Within DFT-PBEsol, LiPt [#194] is found to have an intrinsic resistivity at 300 K of 4.3 micro-ohm cm.
Cu2GaAlTe4 [#82] was studied in hybrid DFT (HSE06), where its calculated minimum direct energy gap equals 1.68 eV and its density ρ equals 5.51 g/cm3. In the lab, Cu2GaAlTe4 (alloy, I-42d) shows a band gap of 1.65 eV (film, optical absorption).
Within Boltzmann equation in r2SCAN, Dy2OSe2 [#62] (temperature: 300) is found to have a Tr(κL)/3 at 300 K from DFT (r2SCAN) and the Boltzmann transport equation of 2.97 W/mK, a r2SCAN phonon thermal conductivity κph in the direction of poorest heat conduction at 300 K of 1.41 W/mK, a lattice thermal conductivity anisotropy κ_max/κ_min at 300 K (r2SCAN) of 3.7, a r2SCAN average phonon linewidth-to-frequency ratio at 300 K of 1.4 % and a relative coherence contribution to the lattice thermal conductivity at 300 K (BTE, r2SCAN) of 5 %.
Within r2SCAN+rVV10, from the optical spectrum, LiPbSb2 [P4/mmm] is found to have a Drude plasma frequency of 9.04 eV.
CsSc(SO4)2 [#147] was studied in r2SCAN+rVV10, where its formation energy from the elements equals -2.27 eV per atom. In the lab, CsSc(SO4)2 (phase not stated) shows a formation enthalpy of -2592 kJ/mol.
Within r2SCAN+rVV10, IrTeI [#11] is found to have a density ρ of 8.67 g/cm3, a ΔE vs. competing phases of 51 meV atom⁻¹ and a cohesive energy per atom of 4.06 eV per atom.
Within hybrid DFT (HSE06), WO3 (tungsten trioxide) [#185] is found to have a calculated minimum direct energy gap of 3.30 eV. In the lab, WO3 (P21/c) shows a smallest direct gap of 3.5 eV (direct optical gap, photoelectrochemical).
Within r2SCAN+rVV10, Cs4Te2Cl3 [#139] is found to have a calculated band gap Eg of 0.00 eV.